Computed values

crystal  space group  system  expt.  functional  result
C2O8Sb2Sr  Ccc2  -  -  r2SCAN  cell volume per atom 13.3 A^3/atom
CsNi2Sb2  C2/m  no spin  -  r2SCAN  volumetric mass density 5.97 g/cm³; E_coh per atom 3.32 eV atom⁻¹; density of states at the Fermi level 0.397 per eV per atom
Br7SeTa3  P3m1  -  -  HSE06  computed electronic band gap 1.52 eV
Y3Mg2Al  P-3m1  -  -  PBEsol  E_f -0.23 eV atom⁻¹
MgS  F-43m  -  -  HSE06  computed electronic band gap 4.57 eV
F7LaZr  P21  -  -  r2SCAN  volumetric mass density 3.84 g/cm³; decomposition energy (negative if stable) 33 meV/atom; E_coh per atom 5.97 eV atom⁻¹
C8Cd3Si8  P3m1  -  -  PBEsol  E_f -0.19 eV atom⁻¹
CSbZr2  P63/mmc  -  -  a learned potential, at 300 K with vibrations, on a structure that the potential relaxed and DFT didn't  MLIP atomic volume at 300 K with phonon contributions 17.75 A^3/atom
CN2OZr4  I4/mmm  -  -  phonons alone in PBEsol, at 300 K  electron mean free path λ (300 K) 6.6 nm
Hf2OsTc2W  P4/mmm  -  -  r2SCAN  total magnetic moment per atom 0.00 μ_B/atom
HMgN  P3m1  -  HMgN (P6/m): volume 11.87 Å³/atom (300 K, diffraction)  r2SCAN  cell volume per atom 9.3 A^3/atom
CuScSe2  P3m1  -  -  PBEsol  cell volume per atom 20.2 A^3/atom